First-principles data

o-Fe$_7$C$_3$ [Pnma, #62] was studied in HSE06, Reuss's bound, as under hydrostatic pressure (remark: it relaxed far from the starting structure), where its bulk modulus K equals 138 GPa. Experiment gives Fe7C3 (phase not stated) a bulk modulus of 201 GPa (ferromagnetic, K' fixed at 4, powder X-ray diffraction).
ZrB$_{12}$ (zirconium boride) [Fm$\bar{3}$m, #225] was studied in PBE, where its modulus of elasticity in shear (isotropic) equals 206 GPa, its isotropic Young's modulus equals 477 GPa, its aggregate Poisson's ratio equals 0.160, its second-order elastic constant C$_{11}$ equals 435 GPa, its second-order elastic constant C$_{12}$ equals 133 GPa and its second-order elastic constant C$_{13}$ equals 133 GPa. When ZrB12 (Fm-3m) is measured, the C11 is 443 GPa (low-temperature measurement) and the C12 is 129 GPa (low-temperature measurement).
Within revTPSS, NaCl-type BaSe is found to have a modulus of elasticity in shear (isotropic) of 22.1 GPa, an isotropic Young's modulus of 55.6 GPa, an aggregate Poisson's ratio of 0.254, a second-order elastic constant C$_{11}$ of 87.6 GPa, a second-order elastic constant C$_{12}$ of 12.8 GPa and a second-order elastic constant C$_{13}$ of 12.8 GPa.
calcite CaCO3 [R-3c] was studied in revPBE, where its second-order elastic constant C$_{33}$ equals 77.5 GPa, its second-order elastic constant C$_{44}$ equals 28.4 GPa and its second-order elastic constant C$_{66}$ equals 41.1 GPa. Measurements on it find a C33 of 84 GPa (calcite), a C44 of 34.1 GPa (calcite, single crystal) and a C66 of 43.7 GPa (calcite, single crystal).
Within RPBE, wurtzite BeO (remark: without LO-TO splitting) is found to have a top zone-centre optical mode of 844 cm^-1. As measured, it has a highest zone-centre phonon of 1097 cm⁻¹ (bromellite, Raman).
the Pr-Pt compound PrPt [Pnma, #62] was studied in revPBE+D3, where its formation energy per atom equals -1.0 eV atom⁻¹. In the lab, PrPt (Cmcm) shows a formation enthalpy of -206.9 kJ/mol (298 K, high temperature calorimetry).
Within r2SCAN-L, trigonal Te [P3121] is found to have a lattice parameter a of 4.657 Å and a cell length c of 5.890 Å. In experiments on Te (P3121), a = 4.457, c = 5.929 Å (trigonal, 300 K).
Within rVV10, YBCO (Ba2YCu3O7) is found to have a net spin moment of 0.0 μ_B/atom.
CeVO4 [I41/amd] was studied in vdW-DF3-opt2, where its formation energy per atom equals -3.1 eV atom⁻¹.
LaAuSb$_2$ (lanthanum gold antimonide) [P4/nmm, #129] was studied in r2SCAN+rVV10, corrected for spin-orbit coupling, where its formation energy per atom equals -0.9 eV atom⁻¹.
zincblende CuCl [F$\bar{4}$3m, #216] was studied in revTPSS, where its second-order elastic constant C$_{33}$ equals 59.4 GPa, its second-order elastic constant C$_{44}$ equals 8.8 GPa and its second-order elastic constant C$_{66}$ equals 8.8 GPa. In the lab, it shows a C44 of 15.7 GPa (cubic ZnS structure).
Within r²SCAN, KNb3O8 [Cmcm] (remark: the highest polar mode's) is found to have a zone-center TO phonon frequency of 995 cm^-1.